Ge2PbC3 (space group P3m1), -2.25% uniaxial strain along [0001], other dimensions held by TPSS => computed Eg 0.00 eV
In3GaP2As2 (space group P-4m2), +4.5% shear strain between [100] and [001] by HSE06 (remark: doubtful: the step to a band edge, which was taken from another method's bands, may not hold here) => computed Eg 0.39 eV
MgZnW2O8 (space group P2), -2% biaxial strain in the (001) plane by PBE => computed Eg 3.10 eV
iron palladium (space group No. 166), NM calculation by PBE => computed Eg 0.00 eV
pyrite-type PtBi2 (space group Pa-3) by RPBE => computed Eg 0.00 eV [expt.: band gap 0 eV (a metal, no gap)]
diantimony pentoxide (space group No. 14) by HSE06@PBE => computed Eg 1.85 eV [expt.: Sb2O5 (phase not stated): band gap 3.0 eV (anodic passive film on the metal)]
WS2 (space group P63/mmc) by PBEsol0 => computed Eg 2.09 eV [expt.: band gap 1.35 eV (2H, bulk)]
willemite-II trisilicon tetranitride, -1.5% equibiaxial strain in (001) by PBE0 => computed Eg 6.24 eV [expt.: unstrained Si3N4 (amorphous): band gap 5.0 eV (approximate value)]
Pt4SSe4Te3 (space group No. 8), +1.2% equibiaxial strain in (001) by r²SCAN+D3(BJ) => computed Eg 0.00 eV
1:2 ordered perovskite barium magnesium niobium oxide, P = 7.5 GPa by HSE06@PBE => computed Eg 4.74 eV
InGaAlAs3 (space group No. 156), lattice fixed to that of InGaAlSb3 by PBE0 => computed Eg 0.55 eV
Pb2HfTiO6 (space group P4/mmm), at 8 GPa by HSE06 => computed Eg 2.81 eV
Mg2SnGeO6 (space group No. 8), +0.8% equibiaxial strain in (100) by PBEsol => computed Eg 0.36 eV
CaZnAsI (space group Pmm2) by HSE06@PBE => computed Eg 1.76 eV
WHfTe4, two-dimensional structure, under an in-plane biaxial strain of +0.5% by HSEsol => computed Eg 0.00 eV
CdAs (space group Pbca) by WC (remark: doubtful: the gap is so narrow that the bands may be crossed or inverted) => computed Eg 0.07 eV
NbRh (space group Pmma), +4.5% shear strain between [010] and [100] by AM05 => computed Eg 0.00 eV [expt.: unstrained NbRh (B19, Pmma): band gap 0 eV (a metal, no gap)]
ordered GaP0.4As0.6 (space group No. 44), uniaxial strain ∥ [010]: +2%, transverse dimensions constant by GLLB-SC => computed Eg 1.45 eV [expt.: unstrained GaP0.4As0.6 (alloy, F-43m): band gap 1.91 eV (300 K)]
SnSiO4 (space group Cmmm), -0.5% biaxial strain in the (001) plane by PBE0@PBE => computed Eg 4.85 eV
CdHg2ZnTe4 (space group No. 25), +1.2% [001] uniaxial strain by LAK => computed Eg 0.41 eV
InGa2As3 (space group I-4m2), +1.6% biaxial strain in the (001) plane by RPBE => computed Eg 0.00 eV
eta2-AlCu, initial structure: C2/m by LDA => computed Eg 0.00 eV [expt.: band gap 0 eV (metallic, no gap)]
TiSSe (space group No. 164), lattice fixed to that of HfSSe by r²SCAN+rVV10 => computed Eg 0.00 eV
TaSnSe4 (space group No. 164) by PBE+D3(BJ) => computed Eg 0.00 eV
MgHgZn2Te4 (space group No. 115) by HSE06 => computed Eg 1.45 eV
Li7TaO6 (space group No. 146), +3% [0001] uniaxial strain by HSE06@PBE => computed Eg 6.49 eV
HgZnSSe (space group No. 156) by HSE06 => computed Eg 0.65 eV
ordered HgCl0.5I0.5 (space group No. 107), +3% [110] uniaxial strain by PBEsol+D3 => computed Eg 1.84 eV
zinc-blende indium(III) phosphide (space group No. 216) by GW (G0W0 from PBE) => computed Eg 1.28 eV [expt.: band gap 1.3 eV (300 K)]
YTaO4 (space group P-4m2), at 4.5 GPa by LDA => computed Eg 2.11 eV [expt.: YTaO4 (P2/c): optical gap 5.1 eV (at an unstated temperature, from absorption and luminescence, on a powder)]
Sn2S2SeTe (space group P3m1), +1.5% biaxial strain in the (0001) plane, other dimensions held by r²SCAN+D3(BJ) => computed Eg 0.00 eV
MnFe2 (space group P-3m1), +1.5% biaxial strain in the (10-10) plane by PBE => computed Eg 0.00 eV